Simulation summary

VCu₃ intermetallic (space group Pm-3m, No. 221) was studied in DFT (PBEsol) (remark: without LO-TO splitting), where its top zone-centre optical mode equals 260 cm-1.
Sr4SeTe3 (space group Cmmm) was studied in DFT (PBEsol) (remark: without LO-TO splitting), where its top zone-centre optical mode equals 159 cm-1.
NaIn₂ClBr₂ (space group I4/mmm, No. 139) was studied in r2SCAN meta-GGA (remark: without LO-TO splitting), where its top zone-centre optical mode equals 233 cm-1.
Within optB88-vdW, W₃Ir intermetallic (space group Pm-3n, No. 223) (remark: without LO-TO splitting) is found to have a top zone-centre optical mode of 230 cm-1.
Within r2SCAN meta-GGA, Ga₅AlP₄As₂ (space group P3m1, No. 156) (remark: without LO-TO splitting) is found to have a top zone-centre optical mode of 462 cm-1.
Within DFT (PBEsol), CdSe (space group P42/mnm) (+1.2% shear strain between [110] and [001]) (remark: without LO-TO splitting) is found to have a top zone-centre optical mode of 196 cm-1.
YZrSn₄ intermetallic (space group F-43m, No. 216) was studied in HSE06 hybrid DFT (remark: without LO-TO splitting), where its top zone-centre optical mode equals 203 cm-1.
Within r2SCAN meta-GGA, BaGaAlSe₄ (barium gallium aluminum selenide) (space group P4/nbm, No. 125) (+1.5% equibiaxial strain in (001), other strain components zero) (remark: without LO-TO splitting) is found to have a top zone-centre optical mode of 395 cm-1.
Mn₂CoSn intermetallic (space group F-43m, No. 216) was studied in DFT (PBEsol) (remark: doubtful; without LO-TO splitting), where its top zone-centre optical mode equals 245 cm-1.
Within HSE06 hybrid DFT, HfPd₅ intermetallic (space group Cmmm, No. 65) (remark: without LO-TO splitting) is found to have a top zone-centre optical mode of 201 cm-1.
MoZn₂Al intermetallic (space group P4/mmm, No. 123) (under +4.5% shear between [100] and [001]) was studied in DFT-LDA (remark: without LO-TO splitting), where its top zone-centre optical mode equals 349 cm-1.
CsOsF₆ (cesium hexafluoroosmate(V)) (space group R-3, No. 148) (+3% uniaxial deformation along [1-100]) was studied in PET-OMat-S (machine-learned potential) (remark: without LO-TO splitting), where its top zone-centre optical mode equals 626 cm-1.
Within PET-MAD-S 1.6 (machine-learned potential), NbAs (niobium arsenide) (space group I4₁md, No. 109) (-2.4% (100) biaxial strain) (remark: without LO-TO splitting) is found to have a top zone-centre optical mode of 283 cm-1. Experimentally, unstrained NbAs (non-centrosymmetric body-centred tetragonal (NbAs type), I41md) has a highest zone-centre phonon of 268.2 cm⁻¹ (single crystal, 300 K, polarized micro-Raman).
WCo₂Cu intermetallic (space group I4/mmm, No. 139) was studied in DFT (PBEsol) (remark: without LO-TO splitting), where its top zone-centre optical mode equals 261 cm-1.
Within r2SCAN meta-GGA, Ba₂AuAs (barium gold arsenide) (space group Fm-3m, No. 225) (remark: without LO-TO splitting) is found to have a top zone-centre optical mode of 103 cm-1.
Within HSE06 hybrid DFT, TaNi intermetallic (space group P4/mmm, No. 123) (fixed TaPt cell) (remark: without LO-TO splitting) is found to have a top zone-centre optical mode of 140 cm-1.
Mn (space group R-3m) was studied in DFT-LDA (remark: without LO-TO splitting), where its top zone-centre optical mode equals 302 cm-1.
Within r2SCAN meta-GGA, Ga2AlP2As (space group P-3m1) (at 3 GPa) (remark: without LO-TO splitting) is found to have a top zone-centre optical mode of 298 cm-1.
Ag₅Al intermetallic (space group P4/mmm, No. 123) (+1.5% strain along [100], no Poisson relaxation) was studied in HSE06 hybrid DFT (remark: without LO-TO splitting), where its top zone-centre optical mode equals 222 cm-1.
A15 V3Pt (space group Pm-3n) (+2.4% biaxial strain in the (001) plane, other dimensions held) was studied in r2SCAN meta-GGA (remark: without LO-TO splitting), where its top zone-centre optical mode equals 253 cm-1.
Within HSE06 hybrid DFT, Sr₆S₅Se (space group C2/m, No. 12) (+2.25% equibiaxial strain in (001), other strain components zero) (remark: without LO-TO splitting) is found to have a top zone-centre optical mode of 226 cm-1.
Li₃AlP₂ (lithium aluminum phosphide) (space group Ibam, No. 72) was studied in DFT (PBEsol) (remark: without LO-TO splitting), where its top zone-centre optical mode equals 515 cm-1.
Within MACE-MPA-0 (machine-learned potential), CdPbTeO₆ (space group P312, No. 149) (remark: without LO-TO splitting) is found to have a top zone-centre optical mode of 626 cm-1.
ZnS (zinc sulfide) (space group P3m1, No. 156) (+1.6% (0001) biaxial strain) was studied in DFT (PBEsol) (remark: without LO-TO splitting), where its top zone-centre optical mode equals 332 cm-1. In the lab, unstrained ZnS (F-43m) shows a highest zone-centre phonon of 278 cm⁻¹ (at 16 K, by Raman scattering).
Na2MgH4 (space group I4/mmm) was studied in WC (remark: without LO-TO splitting), where its top zone-centre optical mode equals 1498 cm-1.
Within r2SCAN meta-GGA, Ga₅Al₃Sb₄As₄ (space group Amm2, No. 38) (+3% strain along [100], no Poisson relaxation) (remark: without LO-TO splitting) is found to have a top zone-centre optical mode of 336 cm-1.
Within r2SCAN meta-GGA, Bi₂SnO₅ (bismuth tin oxide) (space group Cmc2₁, No. 36) (remark: without LO-TO splitting) is found to have a top zone-centre optical mode of 740 cm-1.
Within r2SCAN meta-GGA, Fe₂CoPtNi₂ intermetallic (space group P4mm, No. 99) (-2.4% equibiaxial strain in (110), other strain components zero) (remark: without LO-TO splitting) is found to have a top zone-centre optical mode of 315 cm-1.
FrAg₃S₂ (francium silver sulfide) (space group P-3m1, No. 164) was studied in DFT (PBEsol) (remark: without LO-TO splitting), where its top zone-centre optical mode equals 362 cm-1.
Within PET-MAD-S 1.6 (machine-learned potential), TaMoN₂ (tantalum molybdenum nitride) (space group Pmn2₁, No. 31) (remark: without LO-TO splitting) is found to have a top zone-centre optical mode of 723 cm-1.
Rb₅CuSb₂ (rubidium copper antimonide) (space group R-3m, No. 166) was studied in PET-OMat-S+D3(BJ) (machine-learned potential) (remark: without LO-TO splitting), where its top zone-centre optical mode equals 230 cm-1.
CdMnP (cadmium manganese phosphide) (space group P4/nmm, No. 129) was studied in HSE06 hybrid DFT (remark: without LO-TO splitting), where its top zone-centre optical mode equals 297 cm-1.